DFT results

formula	symmetry	case	experiment	method	remark	result
BeZnSTe	Cm	under biaxial strain of +0.8% in the (001) plane	-	r²SCAN	doubtful	hole mass (harmonic mean over directions) 0.344 m_e
beta′-TaRu	-	-	volume = 15.96 Å³/atom (diffraction)	RPBE	-	volume 16.3 Å³ per atom
Al₇N₂P₃As₂	Cm	at 6 GPa	-	PBEsol	-	volume 16.5 Å³ per atom
Ta₂Cr₃NbC₆	Pmmm	uniaxial [010] strain of +0.75%	-	PBEsol	-	volume 10.1 Å³ per atom
AuCu₂I₃	P3m1	-	-	PET-OMAD-S (machine-learned potential)	without LO-TO splitting	top optical phonon 162 cm⁻¹
Ca₅As₃H	P6₃/mcm	-	-	PBEsol	-	computed band gap 0.35 eV
rock salt lanthanum nitride	-	-	volume = 18.50 Å³/atom (diffraction)	rev-vdW-DF2	-	volume 18.7 Å³ per atom
hexagonal cadmium telluride	-	wurtzite input cell	CdTe (P63mc): band gap = 1.47 eV (film, UV-Vis absorption)	PBEsol	-	computed smallest direct gap 0.677 eV